{"compound": "PtNa₂Te₂", "space_group": "Cmc2₁", "method": "r2SCAN+rVV10", "calculated energy gap [eV]": 0.9}
{"compound": "VZrO₄", "space_group": "P2/c", "method": "r2SCAN+U", "calculated energy gap [eV]": 1.4}
{"compound": "Bi14PdBr16", "space_group": "P-1", "method": "hybrid DFT (HSE06)", "calculated energy gap [eV]": 1.6}
{"compound": "MgSn2O5", "space_group": "Cmcm", "method": "an optimally tuned hybrid with spin-orbit coupling", "calculated energy gap [eV]": 4.7}
{"compound": "Ca3Pt2Cu", "space_group": "Pnma", "method": "DFT (r2SCAN)", "calculated energy gap [eV]": 0.0}
{"compound": "Bi₄GeSe₇", "space_group": "P3̄m1", "method": "hybrid DFT (HSE06)", "calculated energy gap [eV]": 0.9}
{"compound": "PbCsPS₄", "space_group": "Pnma", "method": "DFT (r2SCAN)", "calculated energy gap [eV]": 2.8}
{"compound": "Ga₃RhLa", "space_group": "Cmcm", "method": "DFT (r2SCAN)", "calculated energy gap [eV]": 0.0}
{"compound": "Au₂CdSiO₄", "space_group": "I4̄", "method": "hybrid DFT (HSE06)", "calculated energy gap [eV]": 0.5}
{"compound": "InKO₂", "space_group": "R3̄m", "method": "DD-r2SCANH with spin-orbit coupling", "calculated energy gap [eV]": 5.0}
{"compound": "CaLaAlO4", "space_group": "P212121", "method": "DD-RSH-CAM with spin-orbit coupling", "calculated energy gap [eV]": 6.9}
{"compound": "Sc₃RbS₄", "space_group": "P6₃/mmc", "method": "DFT (r2SCAN)", "calculated energy gap [eV]": 0.0}
{"compound": "NaTaN2", "space_group": "P2/c", "method": "hybrid DFT (HSE06)", "calculated energy gap [eV]": 2.3}
{"compound": "NaInTe2", "space_group": "I4/mcm", "method": "an optimally tuned hybrid with spin-orbit coupling", "calculated energy gap [eV]": 1.5}
{"compound": "KPN₂", "space_group": "I4̄2d", "method": "hybrid DFT (HSE06)", "calculated energy gap [eV]": 5.3}
{"compound": "Bi₄Hg₃Ba₃", "space_group": "I4̄3d", "method": "r2SCAN+rVV10", "calculated energy gap [eV]": 0.0}
{"compound": "ScSCl", "space_group": "Pmmn", "method": "DD-r2SCANH", "calculated energy gap [eV]": 3.6}
{"compound": "Cd₁₁TiC₁₂N₂₄", "space_group": "C2/m", "method": "B3LYP", "calculated energy gap [eV]": 1.5}
{"compound": "SiSe", "space_group": "Pmna", "method": "hybrid DFT (HSE06)", "calculated energy gap [eV]": 1.1}
{"compound": "MgCu₂SiSe₃S", "space_group": "Pmn2₁", "method": "hybrid DFT (HSE06)", "calculated energy gap [eV]": 2.5}
{"compound": "PtNi₃Si₄", "space_group": "Pm", "method": "DFT (r2SCAN)", "calculated energy gap [eV]": 0.0}
{"compound": "IrMgO₄", "space_group": "Cmmm", "method": "PBE0", "calculated energy gap [eV]": 1.3}
{"compound": "MgHgZn2Se4", "space_group": "I-42m", "method": "DD-r2SCANH with spin-orbit coupling", "calculated energy gap [eV]": 2.2}
{"compound": "AlGaZnS₄", "space_group": "I4̄", "system": "start: r²SCAN", "method": "GW (G0W0@r2SCAN)", "calculated energy gap [eV]": 4.6}
{"compound": "Rb2PdSe2", "space_group": "Immm", "method": "G0W0 with spin-orbit coupling", "calculated energy gap [eV]": 2.1}
{"compound": "ordered KMg₀.₅Zn₀.₅F₃", "space_group": "P4/mmm", "method": "r2SCAN+rVV10", "calculated energy gap [eV]": 5.9}
{"compound": "Ga₅Bi₃O₁₂", "space_group": "Ia3̄d", "method": "G0W0 with spin-orbit coupling", "calculated energy gap [eV]": 4.2}
{"compound": "B82-AlZr₂", "experiment": "AlZr2 (phase not stated): band gap 0 eV (metallic, no gap)", "method": "DFT (PBEsol)", "calculated energy gap [eV]": 0.0}
{"compound": "2H-MoSe₂", "experiment": "band gap 1.2 eV (single crystal, optical absorption)", "method": "hybrid DFT (HSE06)", "calculated energy gap [eV]": 1.4}
{"compound": "CrKO₂", "space_group": "P6₃/mmc", "method": "DFT (r2SCAN)", "calculated energy gap [eV]": 2.9}
{"compound": "chalcopyrite SnMgSb₂", "method": "hybrid DFT (HSE06)", "calculated energy gap [eV]": 1.0}
{"compound": "Nb₂BN", "space_group": "Cmcm", "method": "hybrid DFT (HSE06)", "calculated energy gap [eV]": 0.0}